Q: What does HSEsol give for monoclinic KClO₃?
A: The atomic volume is 17.1 A^3/atom.
Experimentally, it has a volume of 17.05 Å³/atom (diffraction).

Q: What does revPBE+D3 give for monoclinic Na₂CdGe₂S₆ [Cc]?
A: The theoretical smallest direct gap is 2.33 eV.

Task: estimate the optB88-vdW result for orthorhombic Cr₇C₃.
Answer: spin moment per Cr atom 0.00 Bohr magnetons

Q: What does r2SCAN0 give for TaCl4 [C2/m]?
A: The E_form is -1.60 eV per atom.
When it is measured, the formation enthalpy is -705 kJ/mol, or -1.461 eV/atom (monoclinic, 298 K).

Q: What does HSE06+D3 give for hexagonal LuCo₃B₂ [P6/mmm]?
A: The lattice parameter a is 4.973 Å and the c is 2.931 Å.
In experiments on LuCo3B2 (P6/mmm), a = 4.959, c = 3.035 Å (298 K).

Q: What does HSE06 give for Cs2CdGe3Se8 [P212121] (on the r2SCAN+rVV10 structure)?
A: The theoretical band gap is 2.40 eV.
Measurements on Cs2CdGe3Se8 (P212121) find a band gap of 2.49 eV (orthorhombic).

Q: What does SCAN give for orthorhombic SrMgSnSe₄ [Fdd2]?
A: The E_form is -1.23 eV per atom.

Q: What does LDA give for BaTiSi3O9 [P-6c2]?
A: The stiffness matrix element C33 is 228 GPa, the stiffness matrix element C44 is 58.6 GPa and the stiffness matrix element C66 is 61.1 GPa.

Q: What does revPBE+D3 give for rutile SnO2 [P42/mnm]?
A: The E_form is -1.64 eV per atom.
When SnO2 (P42/mnm) is measured, the formation enthalpy is -138.8 kcal/mol (rutile).

Task: estimate the vdW-DF2 result for Heusler Pd2HfAl [Fm-3m].
Answer: speed of sound for longitudinal waves 3.86 km/s, transverse acoustic velocity 1.08 km/s and TD 141 K
As measured, it has a Debye temperature of 177 K (cubic Heusler, calorimetric, heat capacity).

Task: estimate the revTPSS result for orthorhombic Cr₃C₂.
Answer: net magnetization 0.00 Bohr magnetons per atom

Task: estimate the revPBE result for cubic CdO [Fm3̄m].
Answer: atomic volume 13.9 A^3/atom
Experimentally, it has a volume of 12.94 Å³/atom (diffraction).

Task: estimate the PBE+D3 result for Sr2PbO4-type Cd₂SnO₄.
Answer: lattice parameter a 5.616 Å, b lattice parameter 9.999 Å and c 3.219 Å
In experiments on it, a = 5.546, b = 9.888, c = 3.193 Å (diffraction, on the paper's own axes).

Task: estimate the HSE06 result for CsYCdSe3 [Cmcm].
Answer: E_form -1.56 eV per atom

Q: What does r2SCAN+rVV10 give for hexagonal HoMnO₃ [P6₃cm]?
A: The lattice parameter a is 6.056 Å and the c is 11.393 Å.
Measurements on it find a = 6.136, c = 11.42 Å (hexagonal).

Q: What does PBEsol give for hexagonal La₅Ge₃ [P6₃/mcm]?
A: The net magnetization is 0.00 Bohr magnetons per atom.

Q: What does HSE06+D3 give for YAu2 [I4/mmm]?
A: The E_form is -0.91 eV per atom.
When it is measured, the formation enthalpy is -253.8 kJ/mol (high-temperature direct synthesis calorimetry).

Task: estimate the HSEsol result for β-Na₂S₂.
Answer: lattice parameter a 4.442 Å and c 10.106 Å
Experimentally, it has a = 4.494, c = 10.228 Å (X-ray rotation and powder photographs).

Task: estimate the vdW-DF2 result for monoclinic Ga2S3 [Cc].
Answer: atomic volume 24.0 A^3/atom
In the lab, it shows a volume of 21.34 Å³/atom (294 K, diffraction).

Task: estimate the rev-vdW-DF2 result for Heusler Ni₂MnIn.
Answer: spin moment per Ni atom 0.33 Bohr magnetons and spin moment per Mn atom 3.47 Bohr magnetons
Experiment gives Ni2MnIn (Fm-3m) an ordered moment of 0.34 μB (for Ni, 15 K, XMCD) and an ordered moment of 3.7 μB (for Mn, 15 K, XMCD).

Task: estimate the PBE0 result for spinel CuV₂S₄.
Answer: theoretical band gap 0.00 eV
When it is measured, the band gap is 0 eV (spinel, a metal, no gap).

Q: What does B3LYP give for orthorhombic Ba₃Tb₂P₄S₁₆ [Pbcn] (remark: 4f levels left out)?
A: The theoretical band gap is 3.83 eV.

Task: estimate the MS2 result for monoclinic CrS.
Answer: lattice parameter a 3.852 Å, b lattice parameter 5.867 Å, c 6.005 Å and β angle 101.58 degrees

Q: What does revPBE+D3 give for double perovskite Ba₂NiWO₆ (remark: in its own antiferromagnetic order)?
A: The net magnetization is 0.00 Bohr magnetons per atom.

Q: What does PBEsol give for rhombohedral Ce₁₅B₈N₂₅ [R3̄c]?
A: The E_form is -1.49 eV per atom.

Q: What does r2SCAN+rVV10 give for AlB2-type NbB2 [P6/mmm]?
A: The lattice parameter a is 3.100 Å and the c is 3.315 Å.
When it is measured, a = 3.096 Å (hexagonal).

Task: estimate the LAK result for claudetite (As₂O₃).
Answer: atomic volume 16.5 A^3/atom
In experiments on it, the volume is 16.56 Å³/atom (diffraction).

Task: estimate the r2SCAN result for NaCl-type NaBr.
Answer: E_form -1.82 eV per atom
When it is measured, the formation enthalpy is -361 kJ/mol, or -1.87 eV/atom (cubic, 298 K).

Q: What does HSE06+D3 give for TaCl3 [C2/m]?
A: The theoretical smallest direct gap is 1.36 eV.

Task: estimate the HSEsol result for orthorhombic Ba₃ThSe₇ [Imm2].
Answer: E_form -1.88 eV per atom

Q: What does B3LYP give for orthorhombic PbHfO₃ [Pbam]?
A: The optical dielectric constant is 5.09.

Task: estimate the PBE0 result for B1 LiH (based on the r2SCAN crystal structure).
Answer: theoretical band gap 4.64 eV